Calculated properties

DFT (r2SCAN) predicts that Ti$_{8}$In$_{8}$ON$_{3}$ (space group R$\bar{3}$m) has a total magnetic moment per atom of 0.0 μ_B/atom.

DD-r²SCANH with spin-orbit coupling gives chalcopyrite MgSiSb$_{2}$ an offset of the lowest direct gap above the band gap computed with DD-r²SCANH of 0.05 eV.

r²SCAN+rVV10 gives MgZnSe2 (space group P-4m2) a total magnetic moment per atom of 0.0 μ_B/atom.

r²SCAN+rVV10 gives the (10$\bar{1}$) face of MoIn$_{3}$Al$_{8}$Sb$_{12}$ (space group P1) a surface energy per unit area of 0.7 J m-2.

an estimate of Ce³⁺'s light (r²SCAN+U ΔSCF and a learned potential's force constants) predicts that Sr3SiO5 (space group I4/mcm) has an estimated Ce³⁺ Stokes shift of 0.38 eV and an estimated spectral width of each of the two luminescence bands of trivalent cerium at 300 K of 254 meV.

DFT (r2SCAN) gives HgZn$_{3}$Se$_{4}$ (space group P$\bar{4}$3m) a mean atomic volume of 24 Å³/atom.

hybrid DFT (HSE06) gives Ba$_{3}$Ta$_{4}$O$_{12}$ (space group Im$\bar{3}$m) a mean atomic volume of 14 Å³/atom.

r²SCAN+U, scaled to measurement gives AgMg2GaS4 (space group Pmn21) a photoluminescence (PL) emission energy of divalent manganese from r2SCAN with a Hubbard U correction of 2.14 eV.

r²SCAN+rVV10 predicts that the (111) face of CsCl-type YSb (remark: perhaps lowered by a distortion) has a surface energy per unit area of 0.7 J m-2.

r²SCAN+rVV10 predicts that InGaTeSe (space group P-6m2) has a mass density of 5.43 g/cm³, an energy relative to competing phases of 25 meV atom⁻¹ and an E$_{coh}$ per atom of 3.25 eV/atom.

DFT (PBEsol) predicts that Hg3BeS4 (space group I-42m) has a total magnetic moment per atom of 0.0 μ_B/atom.

r²SCAN+rVV10 gives Sb$_{3}$Te$_{2}$S (space group P$\bar{3}$m1) a bulk modulus B$_{0}$ of 31 GPa.

DFT (r2SCAN) predicts that the neutral point defect V$_{\mathrm{O}}$ in AcNbO$_{4}$ (space group I4$_{1}$/a) has a vacancy-induced change in total magnetic moment of 0.00 Bohr magnetons.

r²SCAN+rVV10 predicts that Sc$_{2}$OsSn (space group Fm$\bar{3}$m) has a mass density of 8.87 g/cm³, an E$_{coh}$ per atom of 5.60 eV/atom and a total density of states (TDOS) at E$_{F}$ of 0.309 per eV per atom.

DFT (r2SCAN) gives the (112) face of Nb$_{5}$Cu (space group Cmmm) a surface energy per unit area of 2.3 J m-2.

DFT (r2SCAN) predicts that MoAl$_{4}$ (space group Cm) has a mass density of 4.28 g/cm³, an energy relative to competing phases of 44 meV atom⁻¹, an E$_{coh}$ per atom of 4.26 eV/atom and a total density of states (TDOS) at E$_{F}$ of 0.37 per eV per atom. As measured, MoAl4 (Cm) has a density of 4.287 g/cm³ (X-ray).